Simulation summary

| formula | space group | system | theory | remark | magnetic moment [μ_B/atom] | expt. |
|---|---|---|---|---|---|---|
| Ir$_{2}$FeMnO$_{6}$ | C2/m, No. 12 | - | r2SCAN | - | 0.04 | - |
| PdNi$_{3}$ | Fm$\bar{3}$m, No. 225 | at 2 GPa | PBEsol | - | 0.54 | Ni0.75Pd0.25 (alloy, Fm-3m) at ambient pressure: saturation moment per atom 0.59 μB |
| Co2SO6 | P42/mnm | - | PBE+U | - | 0.00 | - |
| VOBr | - | 2D slab | PBE | - | 0.67 | - |
| VTi$_{3}$O$_{6}$ | R3, No. 146 | +2.25% uniaxial strain along [11-20] | PBEsol | - | 0.10 | - |
| L10 FeNi | P4/mmm, No. 123 | - | r2SCAN | - | 1.76 | Fe0.5Ni0.5 (alloy, Fm-3m): saturation moment per atom 1.56 μB (single crystal, 300 K, disordered, volume magnetization) |
| semi-Heusler CuMnSb | - | on the lattice of MnPtSb | PBEsol | - | 1.48 | - |
| GaPtMn$_{2}$ | Pmmm, No. 47 | -1% uniaxial strain along [010] | PBEsol | - | 0.00 | - |
| Rh$_{4}$NiCoS$_{8}$ | F$\bar{4}$3m, No. 216 | - | PW91 | - | 0.07 | - |
| NbV$_{2}$TiO$_{8}$ | Cmm2, No. 35 | - | LDA | - | 0.25 | - |
| Cu$_{3}$AgCo$_{4}$ | I4/mmm, No. 139 | +0.8% uniaxial strain along [001] | optB86b-vdW | - | 0.85 | - |
| CoPd | P4/mmm | - | WC | - | 1.11 | CoPd (alloy, Fm-3m): saturation moment per atom 1.165 μB (magnetic induction) |
| gamma-MnSe | - | - | PBE | not the ground state | 2.50 | - |
| VKOS | Pmm2, No. 25 | on the lattice of KVOSe | PBEsol | - | 0.50 | - |
| ScZr4Ni5Sn5 | R3m | - | PBE | - | 0.00 | - |
| Fe13Ge3 | Pm-3m | - | TPSS | - | 1.61 | - |